At the DFT-r2SCAN level, NbPbAsO6 in P312 shows an elastic Debye temperature of 371.9 K.
According to GFN1-xTB (tight binding), Al4PAs3 in Pmm2 has an elastic Debye temperature of 353.0 K.
At the MACE-MPA-0 (machine-learned potential) level, ordered In0.25Ga0.75N in Cm shows an elastic Debye temperature of 520.8 K.
At the RPBE level, InAg2Ni in P3m1 shows an elastic Debye temperature of 205.2 K.
At the DFT-PBE level, PtPdSn2 in P-3m1 shows an elastic Debye temperature of 219.4 K.
Experiment gives AlCo (Pm-3m) a Debye temperature of 630 K (calorimetric, adiabatic low-temperature calorimetry). At the DFT-PBEsol level, B2 AlCo in Pm-3m shows an elastic Debye temperature of 640.6 K.
According to PBE+D3, Mg3P2 in P-3m1 has an elastic Debye temperature of 454.4 K.
Measurements on Ag (Fm-3m) find a Debye temperature of 226 K (fcc, calorimetric, low-temperature limit). According to DFT-PBEsol, fcc Ag has an elastic Debye temperature of 235.7 K.
According to DFT-r2SCAN, ordered Sn0.5Si0.5O2 in P-421m (lattice fixed to that of SnGeO4) has an elastic Debye temperature of 638.0 K.
At the AM05 level, TaMoC2 in P4/mmm shows an elastic Debye temperature of 633.7 K.
At the AM05 level, ordered Nb0.5Ta0.5C in P4/mmm shows an elastic Debye temperature of 645.3 K.
According to DFT-r2SCAN, ordered Sc0.75Al0.25N in C2/m has an elastic Debye temperature of 916.8 K.